DFT results

formula  symmetry  case  functional  result  experimental value
infinite-layer SrFeO2  P4/mmm  -  DFT (PBE)  density of states within about 0.4 eV of the Fermi level 0.486 states/eV per atom; spin polarisation near the Fermi level -66.62 %; largest spin moment on one atom 2.879 μB  ordered moment = 3.6 μB (for Fe, at 10 K, by neutron diffraction, on a powder)
Zr2TaNb5N5  Pmm2  V_N× defect (site 4 of 5), supercell of 26 atoms  r²SCAN+SOC  density of states within about 0.4 eV of the Fermi level 0.569 states/eV per atom  -
SnPtTe4  P2/m  Ta_Sn defect, substituted fraction x = 1/4  r2SCAN meta-GGA  density of states within about 0.4 eV of the Fermi level 0.434 states/eV per atom  -
AgCu4Al5  C2/m  V_Cu× defect (12-fold site), supercell of 30 atoms  DFT (PBE)  density of states within about 0.4 eV of the Fermi level 0.224 states/eV per atom  -